- TiWO$_4$ (Cmmm, orthorhombic): DFT (LDA) formation energy per atom -2.92 eV per atom
- Al$_2$Ga$_2$InP$_5$ (R3m, rhombohedral): PET-MAD-S 1.6 (machine-learned potential) formation energy per atom -0.56 eV per atom
- BiSbSe$_3$ (Cm, monoclinic): r²SCAN+D3(BJ) formation energy per atom -0.36 eV per atom
- SnZrNbO$_6$ (P3m1, trigonal): MACE-MPA-0 (machine-learned potential) formation energy per atom -2.52 eV per atom
- LiRbSe$_2$ (P6$_3$/mmc, hexagonal): DFT-PBEsol formation energy per atom -0.72 eV per atom
- NaFeP2S7 (C2): DFT-PBEsol (remark: doubtful: it includes the strain energy of another functional's geometry) formation energy per atom -0.41 eV per atom
- InSe (P6$_3$/mmc, hexagonal): DFT (r2SCAN) formation energy per atom -0.51 eV per atom; vs expt.: InSe (R3m): formation enthalpy -118 kJ/mol (at 298 K)
- Ga$_2$Zn$_3$Ag$_3$ (Amm2, orthorhombic): MACE-MPA-0 (machine-learned potential) formation energy per atom -0.02 eV per atom
- TiFe$_3$Li$_3$O$_8$ (R-3m, rhombohedral): PBE+U formation energy per atom -2.24 eV per atom
- ScGe$_2$SbTe$_5$ (P3m1, trigonal): vdW-DF-cx (remark: doubtful: it includes the strain energy of another functional's geometry) formation energy per atom -0.44 eV per atom
- Al$_2$CuO$_4$ spinel: MACE-MPA-0 (machine-learned potential) formation energy per atom -2.41 eV per atom; vs expt.: formation enthalpy -1823 kJ/mol, or -2.6984 eV/atom (298 K)
- Ga$_3$AlPBi$_3$ (Cm, monoclinic): DFT-PBE formation energy per atom -0.04 eV per atom
- MoPtS$_4$ (P2/m, monoclinic): rev-vdW-DF2 formation energy per atom -0.46 eV per atom
- WNbSi$_4$ (Cmmm, orthorhombic): r²SCAN+rVV10 (remark: doubtful: it includes the strain energy of another functional's geometry) formation energy per atom -0.39 eV per atom
- Ta$_4$CBr (P4mm, tetragonal): DFT-PBE formation energy per atom -0.04 eV per atom
- Ni$_5$Pt$_4$Fe$_2$Co (Pmm2, orthorhombic): DFT (r2SCAN) (remark: doubtful: it includes the strain energy of another functional's geometry) formation energy per atom -0.17 eV per atom
- NaSbP$_2$ (Fd-3m, cubic): DFT (LDA) formation energy per atom 0.96 eV per atom
- Rb6BiAs (P4/mmm): DFT-PBE formation energy per atom -0.26 eV per atom
- GaTlSeTe (R3m, rhombohedral): DFT (LDA) (remark: doubtful: it includes the strain energy of another functional's geometry) formation energy per atom -0.19 eV per atom
- BN (P-6m2, hexagonal): PET-OMAD-S (machine-learned potential) (remark: doubtful: it includes the strain energy of another functional's geometry) formation energy per atom -1.36 eV per atom; vs expt.: BN (hexagonal, P63/mmc): formation enthalpy -59.97 kcal/mol, or -1.3 eV/atom (298 K, fluorine combustion calorimetry)
- SnZr$_2$HfO$_8$ (P-4m2, tetragonal): DFT-PBEsol formation energy per atom -3.09 eV per atom
- AlPtMo$_6$ (P-4m2, tetragonal): DFT-PBE (remark: doubtful: it includes the strain energy of another functional's geometry) formation energy per atom -0.14 eV per atom
- Ce2RuAlO6 (P4/mmm): SevenNet-0 (machine-learned potential) formation energy per atom -2.56 eV per atom
- NiPd$_3$Pt$_4$Si$_8$ (Pm, monoclinic): DFT (r2SCAN) formation energy per atom -0.60 eV per atom